DFT results

Within DFT-r2SCAN, Ni2RuIr [I-4m2] is found to have a ruthenium electric field gradient (Vzz) of -0.36 ×10²¹ V/m², a magnitude of CQ(Ru) of 4.03 MHz, a highest pure quadrupole resonance frequency of ruthenium of 1.21 MHz, an iridium electric field gradient (Vzz) of -2.87 ×10²¹ V/m² and a quadrupole asymmetry parameter for iridium of 0.00.

Within DFT-HSE06, Ba3YMnS6 [R-3c] is found to have a computed energy band gap of 0.13 eV.

Within DFT-r2SCAN, KAu(SO4)2 [C2/c] is found to have a magnitude of CQ(Au) of 69.7 MHz and a highest pure quadrupole resonance frequency of gold of 35.5 MHz.

Within r²SCAN + spin-orbit coupling, conduction electrons in (NH4)2SrFe(CN)6 [P2_1/c] (remark: The electrons are so heavy that they may hop rather than move in bands, which the calculation assumes) is found to have a peak thermoelectric power factor per relaxation time at 300 K of 7.2 ×10¹⁰ W/(m K² s), a peak thermoelectric power factor per relaxation time at 600 K of 7.7 ×10¹⁰ W/(m K² s) and a peak thermoelectric power factor per relaxation time at 900 K of 8.0 ×10¹⁰ W/(m K² s).

MnFeCo2Ga4 [C2/m] was studied in r²SCAN + spin-orbit coupling, where its magnetocrystalline anisotropy constant equals 0.15 MJ/m³ and its E_MCA equals 0.024 meV per magnetic atom.

The 197Au Mössbauer spectrum of CsHg2AuBr8 [P-1] was studied in r²SCAN+rVV10, where its Mössbauer quadrupole splitting of gold equals -0.61 mm/s, its gold electric field gradient (Vzz) equals -5.74 ×10²¹ V/m² and its quadrupole asymmetry parameter for gold equals 0.22.

Ca3PtZn [P2_1/c] was studied in DFT-r2SCAN, where its platinum electric field gradient (Vzz) equals -19.5 ×10²¹ V/m² and its quadrupole asymmetry parameter for platinum equals 0.88.

Within DFT-r2SCAN, the Mössbauer signal from 193Ir nuclei in Mo2IrB2 [P4/mbm] is found to have a Mössbauer quadrupole splitting of iridium of 0.79 mm/s, an iridium electric field gradient (Vzz) of 5.09 ×10²¹ V/m² and a quadrupole asymmetry parameter for iridium of 0.00.

Within r²SCAN+rVV10 with HSE06 band edges, a trigonal germanium nitride (10-10)/tetragonal bismuth oxyselenide (103) stack (remark: this method missed its lab check) is found to have a barrier height for electrons going from the substrate to the film of 2.71 eV.

Within DFT-r2SCAN, CrRuRh2 [Pmm2] is found to have a Néel temperature TN of 880 K.

Within revTPSS, KSb [P2_1/c] is found to have an a of 7.235 Å, a lattice parameter b of 7.002 Å, a c-axis length of 13.501 Å and a crystallographic angle β of 114.77 °. In experiments on it, a = 7.156, b = 6.917, c = 13.355 Å (diffraction, on the paper's own axes).

Within DFT-r2SCAN, Pt6Ga8Ge [R-3] is found to have a platinum electric field gradient (Vzz) of -1.38 ×10²¹ V/m² and a quadrupole asymmetry parameter for platinum of 0.89.

Within r²SCAN with HSE06 band edges, Al substituting for Ge in yavapaiite-type BaGe(PO4)2 (at the chemical potential limit most favorable to the defect) (remark: further charges may be stable) is found to have a ΔHf (EF = E_VBM + Eg/2) of -0.70 eV.

Within DFT-r2SCAN, SrCaCu2Si2 [P-3m1] is found to have a visible light transmittance of a 10 nm film of 35 %.

Li2UBr6 [P-31c] was studied in r²SCAN+rVV10, where its mean Bader basin volume V_Bader of Li equals 3.9 Å3, its mean Bader basin volume V_Bader of U equals 19.9 Å3 and its mean Bader basin volume V_Bader of Br equals 37.9 Å3.

Pd2Pt3Cu [P-3m1] was studied in DFT-r2SCAN, where its Ranganathan–Ostoja-Starzewski anisotropy index equals 0.89.